Calculated properties

Task: estimate the GFN1-xTB (tight binding) result for CuAu-ordered AlGaAs2 (space group No. 115).
Answer: average volume per atom 22.8 Å3/atom

Q: What does DFT-PBEsol give for TiNbSr2O6 (space group No. 123) (at 3 GPa)?
A: The lattice parameter a is 5.565 angstrom, the cell parameter along the c axis is 3.948 angstrom, the ρ_calc is 5.596 g/cm^3, the average distance from each atom to its closest neighbor is 2.127 angstrom and the average nearest-neighbor distance at the 6-coordinate Nb site is 1.977 angstrom.

Task: estimate the SevenNet-0 (machine-learned potential) result for Al2GaP3 (space group No. 156).
Answer: average volume per atom 20.9 Å3/atom

Q: What does DFT-PBE give for NiO (space group P42/mmc) (+1% uniaxial strain along [100])?
A: The average volume per atom is 10.1 Å3/atom.
In the lab, unstrained NiO (Fm-3m) shows a volume of 9.11 Å³/atom (diffraction).

Q: What does GLLB-SC give for LiNbO3-type magnesium metastannate?
A: The calculated energy gap is 4.74 eV.
As measured, MgSnO3 (phase not stated) has an optical gap of 3.38 eV (film, direct allowed, spray-deposited from 1:1 Mg:Sn solution, annealed at 500 C, Tauc plot).

Task: estimate the DFT-PBEsol result for Al3GaCdZnO8 (space group No. 160) (+1.5% biaxial strain in the (0001) plane).
Answer: strain component in the direction normal to (0001) -1.024 %

Task: estimate the DFT (LDA) result for GaAlB2N4 (space group P-6m2).
Answer: calculated energy gap 2.15 eV

Task: estimate the DFT-r2SCAN result for Li3PTe4 (space group No. 121) (remark: doubtful: it includes the strain energy of another functional's geometry).
Answer: formation enthalpy -0.57 eV atom⁻¹

Q: What does DFT-PBE give for Pb5STe4 (space group No. 139) (+1.12% shear strain between [001] and [100]) (remark: doubtful)?
A: The m_h* (harmonic average over directions) is 0.136 m₀.

Q: What does SevenNet-0 (machine-learned potential) give for copper(I) chromite (space group No. 12)?
A: The ω_max(Γ) of the simulation cell is 590.1 cm-1.

Q: What does DFT-PBE give for LaScAl2O6 (space group P-3m1) (+0.5% biaxial strain in the (10-10) plane)?
A: The effective mass of electrons is 0.41 m₀.

Task: estimate the PBE+U result for MnCaSi3O8 (space group No. 7).
Answer: average volume per atom 14.2 Å3/atom

Q: What does DFT-PBEsol give for FeRuAl2O6 (space group No. 146) (+1.5% biaxial strain in the (0001) plane) (remark: doubtful)?
A: The lattice parameter a is 5.006 angstrom, the cell parameter along the c axis is 13.15 angstrom, the ρ_calc is 5.356 g/cm^3, the average distance from each atom to its closest neighbor is 1.906 angstrom, the smallest first-neighbour distance of oxygen is 1.868 angstrom and the longest O bond length in the first coordination shell is 2.111 angstrom.

Task: estimate the DFT-PBE result for Ta2NbN3 (space group P-62m).
Answer: mean density of states in a window of roughly ±0.2 eV centred on E_F 0.126 states/eV per atom

Task: estimate the PET-OMat-S (machine-learned potential) result for ZrAl2O5 (space group No. 63) (+2% biaxial strain in the (001) plane).
Answer: average volume per atom 11.7 Å3/atom

Q: What does DFT-r2SCAN give for half-Heusler MnIrSb?
A: The mean density of states in a window of roughly ±0.2 eV centred on E_F is 0.488 states/eV per atom, the ⟨v_F⟩ is 5.236 10⁵ m/s, the spin polarization P close to the Fermi level is 24.50 % and the maximum local spin moment is 3.605 μB.

Task: estimate the HSE06@PBE result for a 2D slab of hafnium(IV) selenide (+1.6% biaxial strain in its plane).
Answer: EA 4.55 eV

Task: estimate the vdW-DF-cx result for RuTaO4 (space group No. 14).
Answer: net spin moment 0.14 μB/atom

Task: estimate the Buckingham (force field) result for rutile titanium(IV) oxide (at 4.5 GPa).
Answer: enthalpy difference with respect to the Fd-3m structure -920.3 meV atom⁻¹

Q: What does DFT-r2SCAN give for AgYSi (space group No. 189)?
A: The mean density of states in a window of roughly ±0.2 eV centred on E_F is 0.127 states/eV per atom, the G_VRH is 59.46 GPa, the Young's modulus (Voigt–Reuss–Hill average) is 147.4 GPa, the elastic constant C11 is 160.6 GPa, the elastic constant C12 is 50.76 GPa and the elastic constant C13 is 64.61 GPa.

Q: What does SevenNet-l3i5 (machine-learned potential) give for Zn5CuO6 (space group No. 156)?
A: The average volume per atom is 12.3 Å3/atom.

Task: estimate the DFT (LDA) result for Ti2ZrN3 (space group No. 12) (-2.4% biaxial strain in the (010) plane).
Answer: calculated energy gap 0.00 eV

Q: What does DFT (LDA) give for α-chromium sesquioxide?
A: The lattice parameter a is 4.711 angstrom, the cell parameter along the c axis is 13.84 angstrom, the ρ_calc is 5.695 g/cm^3, the average distance from each atom to its closest neighbor is 1.908 angstrom, the smallest first-neighbour distance of chromium is 1.908 angstrom and the longest Cr bond length in the first coordination shell is 1.975 angstrom.
Experiment gives it a = 4.953, c = 13.578 Å (diffraction) and a density of 5.21 g/cm³ (specific gravity).

Task: estimate the r²SCAN+D3(BJ)-ATM result for rubidium tantalate (space group No. 160).
Answer: formation enthalpy -2.87 eV atom⁻¹

Task: estimate the SevenNet-0 (machine-learned potential) result for PdNi3Mn4 (space group No. 229) (+3% biaxial strain in the (111) plane).
Answer: strain-induced change in total energy 17.51 meV atom⁻¹ and average in-plane stress (σ_xx + σ_yy)/2 (tensile > 0) 6.872 GPa

Task: estimate the DFT-PBE result for BST 50/50 (space group No. 123) (-3% biaxial strain in the (110) plane).
Answer: m_h* (harmonic average over directions) 1.157 m₀, strain-induced change in total energy 27.71 meV atom⁻¹ and average in-plane stress (σ_xx + σ_yy)/2 (tensile > 0) -12.02 GPa

Q: What does DFT-PBE give for zirconium dialuminide (space group No. 191)?
A: The ρ_calc is 4.430 g/cm^3, the average distance from each atom to its closest neighbor is 2.709 angstrom, the lattice parameter a is 4.425 angstrom, the cell parameter along the c axis is 3.209 angstrom and the average nearest-neighbor distance at the 3-coordinate Al site is 2.555 angstrom.
In experiments on ZrAl2 (C14, MgZn2 type Laves phase, P63/mmc), the density is 4.56 g/cm³ (calculated from X-ray cell).

Task: estimate the PW91 result for HfNbO4 (space group Pmmn).
Answer: formation enthalpy -2.98 eV atom⁻¹

Q: What does PET-OMAD-S (machine-learned potential) give for Al2Zn (space group No. 164) (-3% biaxial strain in the (0001) plane)?
A: The strain-induced change in total energy is 11.31 meV atom⁻¹ and the average in-plane stress (σ_xx + σ_yy)/2 (tensile > 0) is -4.311 GPa.

Task: estimate the PBEsol+D3(BJ) result for InGaNSb (space group R3m) (remark: doubtful).
Answer: ⟨v_F⟩ 4.103 10⁵ m/s

Task: estimate the GW (G0W0 from PBE) result for Ge2SSe (space group No. 11) (-0.75% uniaxial strain along [010]).
Answer: calculated minimum direct band gap 1.375 eV
In experiments on unstrained Ge2SSe (alloy, Pnma), the smallest direct gap is 1.38 eV (polarised absorption and photoreflectance).

Task: estimate the DFT-PBEsol result for GeSi4C5 (space group I-4m2) (+2.4% uniaxial strain along [110]).
Answer: average volume per atom 10.8 Å3/atom